First-principles data

QSGW with the vertex predicts that InSb has a band gap by QSGW with the vertex of 0.29 eV and a least direct gap by QSGW with the vertex of 0.29 eV. Experimentally, it has a band gap of 0.16 eV and a band gap of 0.18 eV (cubic, 300 K).

DFT-HSE06 gives AlKO2 (#46) an energy of formation of -2.64 eV per atom. As measured, AlKO2 (Pbca) has a formation enthalpy of -1141 kJ/mol (298 K).

DFT-PBE gives SnNb2O6 (C2/c) a density of 5.49 g/cm³, an energy above competing phases of -18 meV/atom and a cohesive energy of 6.36 eV/atom.

an optimally tuned hybrid with spin-orbit coupling gives cubic BaSnO3 (Pm-3m) a theoretical band gap of 3.26 eV. In the lab, it shows a band gap of 3.0 eV (cubic perovskite, indirect, approximate).